When BiSbTe (space group P3m1) (+4.5% strain applied along the [11̄00] axis) is calculated with DFT-HSE06, the theoretical band gap is 0.00 eV.
When Mn₂NF (space group R3̄m) is calculated with HSEsol (remark: not the ground state), the theoretical band gap is 0.00 eV.
When InScMn₂O₆ (space group P3̄m1) (under biaxial strain of -1.2% in the (0001) plane) is calculated with DFT (LDA), the magnetic moment is 0.74 μB per atom.
We ran DFT-r2SCAN on EuBaHfTiO₆ (space group F4̄3m) and found that its largest spin moment on one atom is 6.511 μB.
We ran DFT-r2SCAN on OsRuB4 (space group Pmm2) (-1% biaxial strain in the (001) plane) and found that its volume is 8.9 Å³ per atom.
When AuTa (space group P4/mmm) is calculated with WC, the theoretical band gap is 0.00 eV.
We ran PET-OMat-S (machine-learned potential) on InY₂AlN₄ (space group P4̄m2) and found that its bulk modulus is 119 GPa.
When Nb₂WMoS₈ (space group Cm) (under biaxial strain of -2.4% in the (100) plane) is calculated with GFN1-xTB (tight binding), the density of states within about 0.4 eV of the Fermi level is 0.629 states/eV per atom.
We ran DFT-PBE on Ga₂AlP₃ (space group P3m1) and found that its bulk modulus is 79 GPa.
When MgGdAl₂ (space group Pnma) is calculated with PBE+U, the volume is 22.0 Å³ per atom.
We ran DFT-PBE on BaSrSnZrO6 (space group Pmmm) (remark: doubtful) and found that its hole mass (harmonic mean over directions) is 1.153 m_e.
We ran DFT-PBEsol on AlSc₂InN₄ (space group P4/mmm) and found that its elastic constant C33 is 347.9 GPa, its elastic constant C44 is 157.7 GPa and its hole mass (harmonic mean over directions) is 0.509 m_e.
Measurements on Mo0.25W0.75S2 (alloy, P63/mmc) find a band gap of 2.27 eV (1 layer, 300 K, scanning tunnelling spectroscopy). When W3MoS8 (space group Imm2) (+1.6% biaxial strain in the (010) plane, other dimensions held) is calculated with GFN1-xTB (tight binding), the theoretical smallest direct gap is 1.539 eV.
We ran DFT-HSE06 on a 2D sheet of GeBi₂SeTe₃ (remark: doubtful) and found that its electron affinity is 5.04 eV.
When LuLaRu₆Si₄ (space group P6/mmm) (under biaxial strain of -1% in the (0001) plane) is calculated with DFT-r2SCAN, the density of states within about 0.4 eV of the Fermi level is 0.759 states/eV per atom and the mean in-plane stress, positive in tension is -3.011 GPa.
When a 2D sheet of In₂SeS is calculated with DFT-PBE (remark: doubtful), the ionization energy is 6.09 eV.